First-principles data

DFT (PBE) run on VNbO4 (space group I-4m2) finished: density of electronic states g(E) within roughly 0.2 eV on either side of the Fermi level = 0.543 states/eV per atom, spin polarization near the Fermi level = 89.31 %, maximum site-projected spin moment = 1.518 Bohr magnetons
DFT (PBEsol) run on CuF (space group P63mc) finished: E_f = -0.85 eV atom⁻¹
DFT (PBEsol) run on cubic Laves phase CaPt2 finished: density of electronic states g(E) within roughly 0.2 eV on either side of the Fermi level = 0.709 states/eV per atom
PET-OMat-S (machine-learned potential) run on titanium orthosilicate (TiSiO4) (space group Cmmm), +0.5% (001) biaxial strain (remark: without LO-TO splitting) finished: highest-frequency Γ mode without LO–TO splitting = 821 cm-1
DFT (PBE) run on AlIn2GaN2As2 (space group P2), ε = +1.6% along [010], all other strain components zero finished: density of electronic states g(E) within roughly 0.2 eV on either side of the Fermi level = 0.171 states/eV per atom, strain-induced change in total energy = 1.570 meV atom⁻¹, uniaxial stress (tension positive) = 1.665 GPa
DFT (PBE) run on InAlP2 (space group R3m), on the lattice of GaAlP2 finished: calculated smallest valence-to-conduction band gap at the same k-point = 2.139 eV; vs observed: Al0.5In0.5P (alloy, F-43m): smallest direct gap 2.69 eV (film, 5 K)
GFN1-xTB (tight binding) run on Pb5SeTe4 (space group R-3m), -3% uniaxial strain along [11-20] finished: average volume per atom = 29.1 Å³ per atom
CHGNet 0.3.0 (machine-learned potential) run on VMn (space group Pm-3m) finished: incompressibility = 193 GPa
vdW-DF-C09 run on alpha-BaSnP2O8, -4.5% uniaxial strain parallel to [010] finished: calculated smallest valence-to-conduction band gap at the same k-point = 3.523 eV; vs observed: unstrained BaSnP2O8 (C2/m): optical gap 3.65 eV (UV absorption edge, UV-Vis absorption)
DFT (LDA) run on palladium monosilicide (PdSi) (space group Fm-3m) finished: average volume per atom = 15.3 Å³ per atom; vs observed: PdSi (Pnma): volume 14.51 Å³/atom (diffraction)
DFT (LDA) run on La3Si2 (space group P4/mbm), external pressure of 2 GPa finished: relative volume variation = -2.800 %
DFT (PBE) run on PtAg3 (space group Pm-3m) finished: density of electronic states g(E) within roughly 0.2 eV on either side of the Fermi level = 0.325 states/eV per atom, mean magnitude of the group velocity on the Fermi surface = 8.791 10⁵ m/s
DFT (PBEsol) run on rhombohedral antimony, -1.5% (0001) biaxial strain finished: average volume per atom = 29.5 Å³ per atom; vs observed: unstrained Sb (R-3m): volume 30.20 Å³/atom (diffraction)
DFT (PBEsol) run on Al3V3N8 (space group Pm), +1.5% (100) biaxial strain finished: harmonic average of the effective mass of holes over crystal directions = 2.127 m0, strain-induced change in total energy = 4.363 meV atom⁻¹, mean in-plane stress (negative in compression) = 3.879 GPa
rev-vdW-DF2 run on SnCdO2 (space group P4/nmm) finished: average volume per atom = 20.1 Å³ per atom
DFT (PBEsol) run on L10 NiFe (space group P4/mmm), external pressure of 15 GPa finished: lowest zone-center optical phonon frequency (negative if imaginary) = 235.3 cm-1
DFT (LDA) run on VSeTe (space group P-6m2), P-6m2 ordering, 5% unlike pairs finished: net magnetic moment μ = 0.27 μB per atom
SevenNet-l3i5 (machine-learned potential) run on MgCd2Hg3Se6 (space group P3m1) finished: incompressibility = 43 GPa
DFT (PBEsol) run on SiO2 (space group I41/amd), +4.5% biaxial strain in the (100) plane finished: lowest zone-center optical phonon frequency (negative if imaginary) = 272.4 cm-1, average electronic part of the relative permittivity = 3.338; vs observed: unstrained SiO2 (α-quartz, P3121): electronic permittivity 2.4
DFT (PBE) run on sodium niobate (NaNbO3) (space group R3m), -1.5% (0001) biaxial strain finished: average volume per atom = 12.5 Å³ per atom; vs observed: unstrained NaNbO3 (Pbcm): volume 11.92 Å³/atom (diffraction)
DFT (PBEsol) run on Ag2TaSbO6 (space group R-3), +1.8% shear strain between [1-100] and [0001] (remark: doubtful) finished: harmonic average of the effective mass of holes over crystal directions = 2.095 m0
DFT (PBEsol) run on Ca3PSb (space group Pmm2), -2.25% (010) biaxial strain (remark: without LO-TO splitting) finished: highest-frequency Γ mode without LO–TO splitting = 276 cm-1
DFT (PBE) run on SrCaMn2Bi4 (space group P4mm), +2.4% uniaxial strain parallel to [100] (remark: not the ground state) finished: calculated band-gap energy = 0.00 eV
DFT (PBEsol) run on AlBN2 (space group R3m), +0.5% uniaxial strain parallel to [0001] finished: lowest zone-center optical phonon frequency (negative if imaginary) = 300.9 cm-1, average electronic part of the relative permittivity = 4.897, orientationally averaged refractive index in the long-wavelength limit = 2.213, Δn (n_e − n_o) = -0.005
DFT (r2SCAN) run on tungsten diselenide (WSe2), 2D slab finished: calculated smallest valence-to-conduction band gap at the same k-point = 1.663 eV
DFT (PBE) run on zirconium germanate (ZrGeO4) (space group Pmmm) finished: harmonic average of the effective mass of holes over crystal directions = 2.131 m0, modulus of rigidity (Hill average) = 93.18 GPa, VRH Young's modulus = 239.9 GPa, Poisson's ratio (Hill) = 0.287, speed of sound (longitudinal, polycrystalline) = 7.583 km s⁻¹
WC run on CdBiS2Cl, sheet finished: electron effective mass m* = 0.20 m0
DFT (PBEsol) run on NbWAl10 (space group P312), +0.75% (0001) biaxial strain finished: average volume per atom = 15.7 Å³ per atom
DFT (r2SCAN) run on B2 YRh (space group Pm-3m) finished: elastic tensor component C44 = 37.85 GPa, Poisson's ratio (Hill) = 0.358, speed of sound (longitudinal, polycrystalline) = 4.554 km s⁻¹, transverse acoustic velocity v_T in polycrystalline form = 2.140 km s⁻¹, θ_D from the mean sound velocity = 264.6 K
DFT (PBEsol) run on KLaTi2O6 (space group Amm2), -2% uniaxial strain parallel to [100] (remark: doubtful) finished: harmonic average of the effective mass of holes over crystal directions = 1.242 m0
SevenNet-0 (machine-learned potential) run on HfMo2N3 (space group P-3m1) (remark: doubtful: it relaxed to a cell whose proportions differ from the given one's by over 8%) finished: lowest zone-center optical phonon frequency (negative if imaginary) = 46.09 cm-1
DFT (PBEsol) run on Ba2BiTaO6 (space group P2_1/c) finished: ⟨d_NN⟩ (Ba site, 6-fold coordination) = 2.845 Å